First-principles data

We ran PBE on Ba4HfZr3O12 (Im-3m) and found that its mean atomic volume is 15.2 Å³ per atom.

When FeAg (R-3m) (-0.8% biaxial strain in the (10-10) plane) is calculated with PBE, the mean atomic volume is 15.0 Å³ per atom.

When silicon carbide (R-3m) is calculated with rev-vdW-DF2, the mean atomic volume is 11.3 Å³ per atom. As measured, SiC (R3m) has a volume of 10.36 Å³/atom (diffraction).

We ran r2SCAN on InP3O9 (Cc) (-0.5% biaxial strain in the (001) plane) and found that its mean atomic volume is 13.2 Å³ per atom. Experiment gives unstrained InP3O9 (Cc) a volume of 13.12 Å³/atom (diffraction).

When HfSiC2 (P6_3mc) is calculated with PBE+SOC, the mean atomic volume is 13.3 Å³ per atom.

We ran RPBE on 1T-iridium ditelluride and found that its mean atomic volume is 26.8 Å³ per atom. Experimentally, IrTe2 (C2) has a volume of 23.77 Å³/atom (100 K, diffraction).

When ScGaO3 (R3c) (-2% biaxial strain in the (0001) plane) is calculated with PBEsol, the mean atomic volume is 10.5 Å³ per atom.

When CuSnO2 (P4mm) (+1.5% biaxial strain in the (001) plane) is calculated with LDA, the mean atomic volume is 14.6 Å³ per atom.